Crystal	Symmetry	Case	Functional	Remark	Result	experiment
Ti-Co-Cu-Zn compound TiCoCuZn	F-43m	-	HSE06	-	formation energy -0.26 eV/atom	-
NaCu2VS4 (sodium copper vanadium sulfide)	P-42m	-	SCAN	-	mean electron effective mass 2.96 m_e	-
HfRuGe (hafnium ruthenium germanide)	Pnma	-	r2SCAN-L	-	calculated band gap 0.00 eV	-
Co-Cu-Sn compound CoCu3Sn4	P-3m1	-	PBEsol	-	calculated band gap 0.00 eV	-
titanium	Fd-3m	-	AM05	-	net magnetic moment 1.09 μB/atom	-
Hf3C2 (hafnium carbide)	P-3m1	-	HSEsol+SOC	-	volume 14.6 Å³/atom	-
Ta-Pd-Pt compound Ta6PdPt	Pm-3	-	PBEsol+DMFT	-	calculated band gap 0.00 eV	-
Mn2Ga2Si (manganese gallium silicide)	P-3m1	no spin	RPA@PBEsol	doubtful: it includes the strain energy of another functional's geometry	energy relative to the ferromagnetic start 174.3 meV per Mn atom	-
C2H6Cd	P21/c	+6.75% shear strain between [010] and [100]	r2SCAN+D3(BJ)	doubtful	hole mass (harmonic mean over directions) 1.363 m_e	-
C2HgN2	I-42d	at 6 GPa	HSE06+BSE	-	binding energy of the lowest direct exciton 1.123 eV; energy of the lowest bright exciton 4.968 eV; refractive index at 589 nm with excitons 1.901	C2HgN2 (I-42d) at ambient pressure: refractive index = 1.645 (at 589 nm, 298 K)
Ni3TiSiGe	P-6m2	at 2 GPa	r2SCAN	-	change in volume -1.143 %	-
Ta-Ti-Mn compound TaTiMn	Imma	-	PBEsol	-	density 10.82 g/cm³; mean distance to the nearest neighbour 2.585 Å; lattice constant a 4.921 Å; lattice constant b 5.157 Å; lattice constant c 6.866 Å; mean distance from the Ti site to its 6 nearest neighbours 2.509 Å	-
BaCu3InS4 (barium copper indium sulfide)	Ama2	-	PET-OMat-S (machine-learned potential)	-	formation energy -0.74 eV/atom	-
SrCuOF	P4/nmm	-	r2SCAN+D3(BJ)	doubtful: the gap is so narrow that the bands may be inverted	hole mass (harmonic mean over directions) 4.854 m_e	-
germanium dioxide	C2/m	+1% uniaxial strain along [001], other dimensions held	r2SCAN	-	mean electron effective mass 0.52 m_e	-
ZnAu5P (zinc gold phosphide)	P4/mmm	-	OFR2	-	volume 17.2 Å³/atom	-
KAu2P (potassium gold phosphide)	I-42d	+0.75% biaxial strain in the (001) plane	TPSS	doubtful	mean electron effective mass 0.15 m_e	-
ordered InP0.8Sb0.2	I-4m2	-	r2SCAN	-	lattice constant a 4.270 Å; lattice constant c 30.12 Å; density 4.957 g/cm³; mean distance to the nearest neighbour 2.595 Å; shortest distance from Sb to its first shell of neighbours 2.769 Å; longest distance from Sb to its first shell of neighbours 2.769 Å	-
LaPtSbO6	P312	-2.4% biaxial strain in the (10-10) plane, other dimensions held	PBEsol	-	energy relative to the unstrained cell 16.40 meV/atom; mean in-plane stress, positive in tension -8.228 GPa	-
tin monosulfide	P21/m	on the lattice of SnSe	r2SCAN+rVV10	doubtful	mean electron effective mass 0.27 m_e	unstrained SnS (Pnma): electron mass = 0.45 m_e (density-of-states, approximate)
K2NiF4-type Ca2GeO4	I4/mmm	+1% uniaxial strain along [110]	PBEsol	-	volume 11.7 Å³/atom	unstrained Ca2GeO4 (Pnma): volume = 14.46 Å³/atom (295 K, diffraction)
Ca6HfS8 (calcium hafnium sulfide)	Fm-3m	-	MACE-MPA-0 (machine-learned potential)	-	volume 24.4 Å³/atom	-
Fe3Al	Fm-3m	-	PBEsol+DMFT	-	largest lasting moment of a d shell in the paramagnet 2.209 μB; largest instantaneous moment of a d shell 2.537 μB	-
Pd2Au2Al	I4/mmm	-	SCAN	-	density of states within about 0.2 eV of the Fermi level 0.281 states/eV per atom	-